First-principles data

## C2NO3Y6 (C2/m, No. 12)
PBEsol results
V/N: 15 Å^3/atom

## MgAl2O4 (Cmcm), +2.25% uniaxial strain along [100]
rigid-ion Morse (force field) results
V/N: 9 Å^3/atom
measured: unstrained MgAl2O4 (Fd-3m): volume = 9.42 Å³/atom (diffraction)

## titanium niobium vanadium nitride (Ti2Nb2VN5) (P3m1, No. 156)
PET-OMAD-S (machine-learned potential) results
V/N: 10 Å^3/atom

## MgCd2Zn2O5 (R3m)
HSE06 results
V/N: 14 Å^3/atom

## Rb2MnF4 (I4/mmm)
r2SCAN results
remark: not the ground state
V/N: 18 Å^3/atom

## Na2O6SeSi (R3, No. 146)
r²SCAN-L results
V/N: 11 Å^3/atom

## lead cadmium tin telluride (PbCdSn2Te4) (Pmmm, No. 47)
PET-MAD-S 1.6 (machine-learned potential) results
V/N: 32 Å^3/atom

## AsGeLaRu2 (I4mm, No. 107)
PBEsol results
V/N: 18 Å^3/atom

## tin lead silicide (Sn2PbSi) (P3m1, No. 156)
r2SCAN results
V/N: 33 Å^3/atom

## YScAsTe (R3m)
AM05 results
V/N: 24 Å^3/atom

## BaYNO (P4/mmm)
B1WC results
V/N: 18 Å^3/atom

## tungsten oxide (WO2) (Fm-3m, No. 225)
HSE06 results
V/N: 10 Å^3/atom
measured: WO2 (P21/c): volume = 11.09 Å³/atom (diffraction)

## potassium gold hydride (KAuH2) (Immm, No. 71)
AM05 results
V/N: 19 Å^3/atom

## intermetallic Nb2CoNi5 (C222, No. 21)
r2SCAN results
V/N: 12 Å^3/atom

## CaYRh2 (Fm-3m)
r2SCAN results
V/N: 20 Å^3/atom

## intermetallic TaAlRu3 (Cmcm, No. 63)
r2SCAN results
V/N: 14 Å^3/atom